r²SCAN gives KNa3WO5 (space group C2/m) a V/N of 14.6 Å^3/atom. In experiments on KNa3WO5 (C2/m), the volume is 15.13 Å³/atom (diffraction).
r2SCAN+rVV10 gives CrSnSe3 (space group R-3) a V/N of 23.9 Å^3/atom.
HSE gives MgHg3Se4 (space group P-43m) a V/N of 28.6 Å^3/atom.
HSE predicts that Ag2HgSiSe3S (space group Cm) has a V/N of 25.1 Å^3/atom.
r²SCAN gives RbAgBi2O4 (space group C2/m) a V/N of 21.0 Å^3/atom.
r2SCAN+rVV10 gives Ta2NiS5 (space group Cmcm) a V/N of 19.7 Å^3/atom.
r2SCAN+rVV10 gives YbAu3 (space group Pmmn) a V/N of 19.2 Å^3/atom. Measurements on it find a volume of 18.70 Å³/atom (diffraction).
r²SCAN predicts that MnZn15 (space group P-6m2) has a V/N of 14.1 Å^3/atom.
r2SCANh gives LiNbWO6 (space group P-421m) a V/N of 11.2 Å^3/atom. Experiment gives it a volume of 11.29 Å³/atom (diffraction).
r2SCAN+rVV10 predicts that GaSn2Bi (space group R3m) has a V/N of 33.3 Å^3/atom.
r²SCAN predicts that Zr5CdBi3 (space group P6_3/mcm) has a V/N of 22.9 Å^3/atom.
r2SCAN+rVV10 predicts that Eu2CdZn (space group P4/mmm) has a V/N of 27.0 Å^3/atom.
r²SCAN gives Ni5GaAl2 (space group I4/mmm) a V/N of 11.4 Å^3/atom.
r²SCAN gives SrMg2F6 (space group P-31m) a V/N of 13.6 Å^3/atom.
r2SCANh gives Bi2NiO6 (space group P4_2/mnm) a V/N of 12.4 Å^3/atom.
GGA-PBEsol gives ordered CdSe0.5S0.5 (space group P-4m2) a V/N of 26.4 Å^3/atom.